Calculated properties

Sn4PtS10 (space group C2/m) by r2SCAN+D3(BJ) → lattice constant a 31.38 Å, lattice constant b 3.637 Å, lattice constant c 5.837 Å, density 4.938 g/cm³, mean distance to the nearest neighbour 2.502 Å, β of the conventional cell 90.42 °
BaSn3O4 (space group P-62c), Ba-site Sr, x_Sr = 16.7% by HSE06 → lattice constant a 7.677 Å, lattice constant c 6.061 Å, mean distance from the doped site to its 8 nearest neighbours 2.813 Å, change in volume per atom -1.042 %
Ba2HfSe4 (space group P21/m) by HSE06 → lattice constant a 7.470 Å, lattice constant b 7.302 Å, lattice constant c 9.163 Å, density 5.390 g/cm³, mean distance to the nearest neighbour 2.712 Å, β of the conventional cell 108.5 °
Yb7Au3 (space group P6_3mc) by r2SCAN → lattice constant a 10.14 Å, lattice constant c 6.382 Å; vs lab value: a = 10.372, c = 6.514 Å (diffraction)
ZrTa2N4 (space group Cmcm), As substituting for N (next to 4 Ta), 6.25% As by r2SCAN → lattice constant a 3.116 Å, lattice constant b 10.42 Å, lattice constant c 10.09 Å, mean distance from the doped site to its 4 nearest neighbours 2.461 Å, change in volume per atom 4.594 %
ZrCu4Al8 (space group Immm) by r2SCAN → lattice constant a 5.046 Å, lattice constant b 8.634 Å, lattice constant c 8.634 Å
LaCN2F (space group P2_1/m) by r2SCAN → lattice constant a 5.396 Å, lattice constant b 3.978 Å, lattice constant c 6.470 Å, density 4.893 g/cm³, mean distance to the nearest neighbour 1.703 Å, β of the conventional cell 104.7 °
Ge5Si2C (space group Pm), Ge-site Sb (site 3 of 5), substituted fraction x = 1/20 by r2SCAN → lattice constant a 6.562 Å, lattice constant b 3.845 Å, lattice constant c 6.582 Å, mean distance from the doped site to its 4 nearest neighbours 2.556 Å, change in volume per atom 1.878 %
Mg3CdS4 (space group P-43m), S-site Se, substituted fraction x = 1/16 by r2SCAN → lattice constant a 5.731 Å, mean distance from the doped site to its 4 nearest neighbours 2.570 Å, change in volume per atom 0.898 %
Cu2Al3 (space group P-3m1), Al-site Si (6-fold site), substituted fraction x = 1/18 by r2SCAN → lattice constant a 4.091 Å, lattice constant c 5.002 Å, mean distance from the doped site to its 6 nearest neighbours 2.457 Å, change in volume per atom -0.261 %
SnS2 (space group R-3m), Sn-site Be (site 2 of 2), substituted fraction x = 1/12 by r2SCAN+D3(BJ) → lattice constant a 3.663 Å, lattice constant c 53.47 Å, change in volume per atom -0.243 %
SrCo2Ga2 (space group P4/nmm) by PBEsol → lattice constant a 4.164 Å, lattice constant c 9.723 Å, density 6.795 g/cm³, mean distance to the nearest neighbour 2.541 Å, shortest distance between two atoms 2.381 Å